Simulation summary

compound; space group; case; theory; remark; ionization potential (IP) [eV]; observed
monoclinic GeP; -; two-dimensional structure, 1 layer thick; DFT-r2SCAN; -; 5.9; -
InP; -; (110) film, about 8 Å thick; DFT-HSE06; -; 5.6; -
α-Al₂O₃ (0001) surface; -; 8.8 Å thick film; DFT-r2SCAN; -; 6.9; -
SnS (tin sulfide); Pnma; (0 1 0) facet, 6.0 Å thick film; DFT-PBE; -; 5.0; SnS (Pnma): ionisation energy = 4.71 eV (single crystal, 300 K, XPS)
Ga₂SeTe; R3m; two-dimensional structure, 1 layer thick; revPBE+D3(BJ); doubtful; 5.0; -
Sr2TiSnO6; I4/m; (100) surface, 8.4 Å film; HSEsol; -; 7.3; -
wurtzite InN; P63mc; (10-10) surface, 9.2 Å film; DFT-HSE06; -; 5.7; -
In₂SSe; P3m1; two-dimensional structure, 1 layer thick; HSE06@PBE; doubtful; 6.8; -
Pb₂SSe (112̄0) surface; P3m1; 7.6 Å thick film; SCAN; -; 4.8; -
rhombohedral CdO₃Sn (112̄0) surface; -; 11.0 Å thick film; DFT-PBEsol; -; 6.9; -
AlN (aluminum nitride); F4̄3m; (1 1 0) facet, 7.7 Å thick film; DFT-r2SCAN; -; 5.7; AlN (P63mc): ionisation energy = 9.5 eV (air-exposed epitaxial film, unchanged after sputter and anneal, synchrotron ARUPS)
rhombohedral NaNbO₃ (112̄0) surface; R3c; 11.0 Å thick film; HSE06@PBE; -; 7.7; -
chalcopyrite-type N₂NaP (1 1 0) surface; -; 10.5 Å thick film; DFT (LDA); -; 5.5; -
AlGaAs₂ (aluminum gallium arsenide); Cm; (0 1 0) facet, 9.9 Å thick film; PBE+D3(BJ); -; 5.1; -
Al₂AsInSb₂ (112̄0) surface; P3m1; 6.6 Å thick film; DFT (LDA); -; 5.0; -
MgSiO3; C2/m; (100) surface, 15.5 Å film; DFT-PBE; -; 6.5; -
HfZrO₄ (hafnium zirconium oxide); Pmmn; (0 1 0) facet, 7.1 Å thick film; HSE06@PBE; -; 7.1; -
BrCl₄Cs₂ITi (1 0 0) surface; I4mm; 3.7 Å thick film; B3LYP; -; 7.0; -
β-N₄Si₃ (0001) surface; -; 5.8 Å thick film; HSE06@PBE; -; 7.1; -
orthorhombic NaO₃Ta (0 0 1) surface; Pnma; 5.5 Å thick film; DFT-HSE06; -; 7.2; -
WO2F2; -; sheet; DFT (LDA); -; 9.0; -
Pt₂S₄Se₃Sn₂Te; -; two-dimensional structure; DFT-PBEsol; doubtful; 5.2; -
Sb₂SeSn₂Te₄ (0 1 0) surface; Cm; 12.2 Å thick film; DFT-PBE; -; 4.4; -
W2S3Se; Cm; sheet, 2 layers; DFT-PBEsol; doubtful; 4.8; -
W3MoS6Se2; Cm; sheet, 1 layer; PBE+D3(BJ); doubtful; 5.8; -
HfO2; Pca21; (100) surface, 10.4 Å film; SCAN; -; 7.5; -
beta-GaSe; P6₃/mmc; two-dimensional structure, thickness of 2 layers; r2SCAN+D3(BJ); -; 5.8; GaSe (P-6m2): ionisation energy = 5.4 eV (ultraviolet photoemission in ultrahigh vacuum)
PbCdTe₂ (lead cadmium telluride); R3̄m; (112̄0) facet, 6.5 Å thick film; DFT (LDA); -; 4.8; -
PtSTe; -; two-dimensional structure; optB88-vdW; doubtful; 6.5; -
BiNa₆Sb (112̄0) surface; P6̄m2; 5.4 Å thick film; PBE+D3; -; 2.5; -
zinc-blende GaP (1 1 0) surface; F4̄3m; 3.9 Å thick film; HSE06@PBE; -; 6.1; ionisation energy = 5.95 eV ((110) face)
monoclinic ZrO2; P21/c; (001) surface, 10.6 Å film; DFT-PBEsol; -; 7.2; -